antiperovskite Co<sub>4</sub>N / DFT-PBEsol (remark: without LO-TO splitting) / highest zone-center phonon: 648 cm⁻¹
SbInSe2Te in R3m / SevenNet-0+D3(BJ) (machine-learned potential) (remark: without LO-TO splitting) / highest zone-center phonon: 181 cm⁻¹
α-Ti in P6<sub>3</sub>/mmc, no. 194 / DFT-PBEsol (remark: without LO-TO splitting) / highest zone-center phonon: 195 cm⁻¹
tetragonal Zn<sub>3</sub>SnO<sub>4</sub> in P4/mmm, no. 123 / DFT-PBEsol (remark: without LO-TO splitting) / highest zone-center phonon: 517 cm⁻¹
trigonal Hf<sub>3</sub>CN<sub>2</sub> in P-3m1, no. 164 / MACE-MPA-0 (machine-learned potential) (remark: without LO-TO splitting) / highest zone-center phonon: 510 cm⁻¹
CaZn5O6 in R3 / SevenNet-0 (machine-learned potential) (remark: without LO-TO splitting) / highest zone-center phonon: 546 cm⁻¹
tetragonal GeZrO<sub>4</sub> in P4/nbm, no. 125 / MACE-MPA-0 (machine-learned potential) (remark: without LO-TO splitting) / highest zone-center phonon: 733 cm⁻¹; vs measured: GeZrO4 (I41/a): highest zone-centre phonon = 802 cm⁻¹ (powder, Raman spectroscopy)
rhombohedral ordered GaTe<sub>0.5</sub>Se<sub>0.5</sub> in R3m, no. 160 / DFT (LDA) (remark: without LO-TO splitting) / highest zone-center phonon: 295 cm⁻¹
rhombohedral ordered In<sub>0.5</sub>Ga<sub>0.5</sub>Se in R3m, no. 160 / PBE+D3(BJ) (remark: without LO-TO splitting) / highest zone-center phonon: 263 cm⁻¹
rhombohedral LiHTaNbO<sub>6</sub> in R3, no. 146 / SevenNet-0 (machine-learned potential) (remark: without LO-TO splitting) / highest zone-center phonon: 1286 cm⁻¹
WMoS4, sheet, +3% uniaxial strain in its plane, at right angles to a shortest lattice vector / Stillinger-Weber (force field) (remark: without LO-TO splitting) / highest zone-center phonon: 498 cm⁻¹
rhombohedral ordered Hg<sub>0.5</sub>Zn<sub>0.5</sub>S in R3m, no. 160, at 2 GPa / PET-MAD-S 1.6+D3(BJ) (machine-learned potential) (remark: without LO-TO splitting) / highest zone-center phonon: 343 cm⁻¹